DFT-PBEsol run on CsCd4P3 in #123, H_i^× defect, 32-atom host supercell, chemical potentials taken from the elemental phases finished: E_f = 0.53 eV
DFT-PBEsol run on Fe7Pt3Ni2 in #10, Co_Fe defect (site 4 of 5), site fraction 1/14 finished: density of electronic states g(E) within roughly 0.4 eV on either side of the Fermi level = 0.954 states/eV per atom, electron spin polarization in an energy window around EF = -37.31 %, total spin moment per cell = 41.55 μ_B, largest atomic spin magnetic moment = 2.777 μ_B
N12 run on delafossite CuAlO2 in R-3m, Ti substituting for Al, 1 in 16 finished: calculated largest eigenvalue gap in the neighborhood of the Fermi level = 1.725 eV, calculated highest occupied to lowest unoccupied eigenvalue gap = 0.215 eV
DFT-PBEsol run on (10-10)-oriented LiZrSe2 surface in #164, slab thickness = 9.6 Å finished: surface energy = 0.64 J/m^2
PET-MAD-S 1.6 (machine-learned potential) run on RuCuZn2 in #123, V_Cu^× defect, 32-atom host supercell, chemical potentials taken from the elemental phases finished: E_f = 0.87 eV
PET-MAD-S 1.6 (machine-learned potential) run on Ta2W9Mo in P-3m1, (10-10) surface, 11.6 Å film finished: surface energy = 3.64 J/m^2
DFT-HSE06 run on (11-20)-oriented Y2TeSe surface in #194, slab thickness = 10.2 Å finished: calculated band gap = 0.00 eV
DFT-PBEsol run on RuCo2GeSi2 in #99 finished: bulk modulus = 208 GPa
DFT-r2SCAN run on SrCaAg2 in #123, Y_Sr defect, site fraction 1/8 finished: density of electronic states g(E) within roughly 0.4 eV on either side of the Fermi level = 0.655 states/eV per atom
mBEEF run on Pd2InO4 in #88, V_Pd^× defect, 28-atom simulation cell finished: density of electronic states g(E) within roughly 0.4 eV on either side of the Fermi level = 0.551 states/eV per atom
DFT (LDA) run on MgIn7 in #225 (remark: doubtful) finished: density of electronic states g(E) within roughly 0.4 eV on either side of the Fermi level = 0.521 states/eV per atom
optB88-vdW run on Pd2BiTe3 in #164, I_Te defect, site fraction 1/18 finished: density of electronic states g(E) within roughly 0.4 eV on either side of the Fermi level = 0.489 states/eV per atom
DFT-r2SCAN run on Nb4Ir3Rh in #47, B_i^× defect, 32-atom simulation cell finished: maximum host-atom displacement Δr_max = 0.273 Å
PET-OMAD-S (machine-learned potential) run on SrSnSe2 in Cm finished: volume = 28.4 Å³/atom
HISS run on SrLaNiO4 in #63, Ti_La defect, site fraction 1/4 finished: total spin moment per cell = 5 μ_B, largest atomic spin magnetic moment = 1.715 μ_B
PET-OMat-S (machine-learned potential) run on Ba4SiGeTe8 in #6 finished: volume = 39.3 Å³/atom
mBEEF run on ScHf3Pt2, (110) film, about 8 Å thick (on the ordered crystal's own axes), with Y for the outermost Sc finished: electron work function = 3.12 eV
DFT-HSE06 run on MoCo6Al in #187, V_Co^× defect (site 2 of 2), 24-atom simulation cell finished: density of electronic states g(E) within roughly 0.4 eV on either side of the Fermi level = 0.340 states/eV per atom, electron spin polarization in an energy window around EF = 6.31 %, total spin moment per cell = 26.28 μ_B, largest atomic spin magnetic moment = 1.865 μ_B
HISS run on Sr2AgGeSi2 in Fmmm finished: density of electronic states g(E) within roughly 0.4 eV on either side of the Fermi level = 0.128 states/eV per atom
DFT (LDA) run on (010)-oriented MgCoGa2 surface in #14, slab thickness = 3.6 Å (remark: doubtful) finished: electron work function = 4.43 eV
PET-OMat-S (machine-learned potential) run on Sr2CaZn9 in C2/m, neutral Sr vacancy, 36-atom cell, from the pure elements finished: E_f = 0.88 eV
TPSSh run on In3GaAs3Sb in #38, Ga_In^× defect (next to 4 As), 32-atom simulation cell finished: calculated highest occupied to lowest unoccupied eigenvalue gap = 0.157 eV
DFT-HSE06 run on Pd4Au4Ag, (100) thin film, about 8 Å thick, orientation given in the ordered crystal's axes, with lithium in place of the outermost gold finished: calculated band gap = 0.00 eV
DFT-r2SCAN run on (100)-oriented Na2TlPO4 surface in #121, slab thickness = 11.2 Å finished: VBM depth below vacuum = 6.00 eV
DFT-HSE06 run on Cs2NiH4 in #139 finished: volume = 23.5 Å³/atom
PET-OMat-S (machine-learned potential) run on CePt in #63 finished: volume = 23.6 Å³/atom [measured: volume 23.78 Å³/atom (diffraction)]
r2SCAN+SOC run on (001)-oriented IrPt8 surface in #139, slab thickness = 7.8 Å finished: density of electronic states g(E) within roughly 0.2 eV on either side of the Fermi level = 1.424 states/eV per atom
HSEsol run on (110)-oriented Mg5ZnO6 surface in #115, slab thickness = 4.0 Å finished: calculated band gap = 2.63 eV
DFT-r2SCAN run on kesterite Cu2ZnSnS4, Re_Cu defect (site 2 of 2), site fraction 1/8 finished: substitution energy E_sub = 3.31 eV
rev-vdW-DF2 run on La2Pt3Ga4Al in #115 finished: density of electronic states g(E) within roughly 0.4 eV on either side of the Fermi level = 0.565 states/eV per atom
DFT-r2SCAN run on Nb3V3GeSi2 in #189 finished: volume = 15.1 Å³/atom
DFT (LDA) run on (110)-oriented body-centered tetragonal Ga surface, slab thickness = 14.0 Å (remark: doubtful: it includes the strain energy of another functional's geometry) finished: surface energy = 0.80 J/m^2 [measured: Ga (Cmce): mean surface energy 0.767 J/m² (283 to 293 K)]